Computed values

B2 MgAg [Pm-3m], +3% biaxial strain in the (001) plane; DFT-PBE; mass density 5.761 g/cc; mean nearest-neighbour (NN) spacing 2.916 angstrom; shortest center-to-vertex distance in the Mg coordination polyhedron 2.916 angstrom; maximum distance from Mg to its first-shell neighbors 2.916 angstrom; ε_zz (z normal to the (001) plane) -3.043 %; vs measured: unstrained MgAg (beta', Pm-3m): density = 6.013 g/cm³ (single crystal, 350 K)
rutile GeO2 [P42/mnm], -0.5% biaxial strain in the (001) plane; DFT-PBEsol; volume per atom 9.4 A^3/atom; vs measured: unstrained GeO2 (P42/mnm): volume = 9.26 Å³/atom (diffraction)
trigonal ordered Ga0.75Al0.25N [P3m1, trigonal]; DFT-r2SCAN (remark: without LO-TO splitting); highest optical phonon frequency at Γ 779 cm⁻¹
In6P5As [Pm], +3% biaxial strain in the (001) plane, other dimensions held; DFT-PBEsol; strain-induced change in total energy 20.82 meV/atom; average in-plane stress (tensile positive) 3.966 GPa
hexagonal Zn4InAlO7 [P63/mmc, hexagonal]; SevenNet-0 (machine-learned potential); volume per atom 12.0 A^3/atom
tetragonal Zn4GeSiO8 [I-4, tetragonal], +4.5% strain along [100], no Poisson relaxation; rigid-ion Morse (force field); strain-induced change in total energy 11.45 meV/atom; uniaxial stress (+ tensile, − compressive) 6.849 GPa
monoclinic Sc2InAlN4 [C2/m, monoclinic], under +6.75% shear between [010] and [100]; PET-OMat-S (machine-learned potential); strain-induced change in total energy 12.94 meV/atom; τ 5.542 GPa
rhombohedral InGaAl2O6 [R3, rhombohedral], (0001) in-plane biaxial strain of -1.2%; DFT-PBEsol; volume per atom 9.6 A^3/atom
wurtzite beryllia [P63mc, hexagonal], (10-10) in-plane biaxial strain of +0.8%; revPBE+D3(BJ); volume per atom 6.9 A^3/atom; vs measured: unstrained BeO (P63mc): volume = 6.90 Å³/atom (diffraction)
NbBi [I41md], +0.8% biaxial strain in the (001) plane; PW91; strain-induced change in total energy 1.716 meV/atom; average in-plane stress (tensile positive) 1.520 GPa
Ga5AlAs6 [Cm]; GFN1-xTB (tight binding); θ_D from elastic constants 283.6 K
SiGe [P3m1]; GW (G₀W₀@PBE); calculated energy gap 0.85 eV; vs measured: Si0.5Ge0.5 (alloy, amorphous): optical gap = 1.43 eV (film, hydrogenated a-Si,Ge:H, about 50 at.% Ge, magnetron sputtered, Tauc plot)
rhombohedral ordered Si3.5Ge1.5C2 [R3m, rhombohedral], at a pressure of 3 GPa; DFT (LDA); electronic DOS in a window of about ±0.4 eV centered on the Fermi energy 0.231 states/eV per atom
hexagonal tungsten(VI) oxide [P6/mmm, hexagonal]; DFT-PBEsol; C33 602.7 GPa; C44 59.44 GPa; Hill-averaged Poisson ratio 0.241; isotropic aggregate V_P 7.320 km s⁻¹; S-wave velocity of the polycrystalline material 4.273 km s⁻¹; θ_D from elastic constants 571.3 K; vs measured: WO3 (phase not stated): Debye temperature = 380 K (1 to 55 K, calorimetric, heat capacity)
trigonal In4Al2NSb5 [P3m1, trigonal]; DFT-r2SCAN; volume per atom 30.0 A^3/atom
tetragonal LaScGa2O6 [P4/mmm, tetragonal]; DFT-PBE (remark: doubtful); m_h* (harmonic average over directions) 1.457 mₑ
cubic Au3Cu [Pm-3m, cubic], +2% [001] uniaxial strain; EAM (force field); strain-induced change in total energy 1.233 meV/atom; uniaxial stress (+ tensile, − compressive) 1.287 GPa
tetragonal CoNiAl2 [P4/mmm, tetragonal]; DFT (LDA); lowest optical phonon frequency at Γ (imaginary shown as negative) 190.4 cm⁻¹
BiSbO4 [Cmmm], +2.4% uniaxial strain along [010]; DFT-PBE; unit cell dimension a 7.201 angstrom; b-axis length 7.612 angstrom; lattice parameter c 3.292 angstrom; mass density 7.264 g/cc; mean nearest-neighbour (NN) spacing 2.075 angstrom; shortest center-to-vertex distance in the Sb coordination polyhedron 1.978 angstrom
trigonal magnesium phosphide [P-3m1, trigonal], (0001) in-plane biaxial strain of -0.5%; GW (G₀W₀@LDA); calculated lowest direct band-gap energy E_dir 2.580 eV; vs measured: unstrained Mg3P2 (Ia-3): band gap = 1.6 eV (approximate value)
monoclinic Ni3Sn2Bi2 [C2/m, monoclinic], (001) in-plane biaxial strain of +4.5%; DFT (LDA) (remark: doubtful: the cell's symmetry or starting geometry may have kept it from a lower structure); electronic DOS in a window of about ±0.2 eV centered on the Fermi energy 0.535 states/eV per atom
Sr2AlSbO6 [Fm-3m]; WC; CBM effective mass 0.30 mₑ
rhombohedral ordered RuGe0.25Si0.75 [R3, rhombohedral], +1.5% strain along [0001], no Poisson relaxation; HSE06@PBE (remark: doubtful: the step to a band edge, which was taken from another method's bands, may not hold here); calculated energy gap 0.24 eV
antifluorite potassium selenide [Fm-3m, cubic]; DFT-PBE (remark: without LO-TO splitting); highest optical phonon frequency at Γ 115 cm⁻¹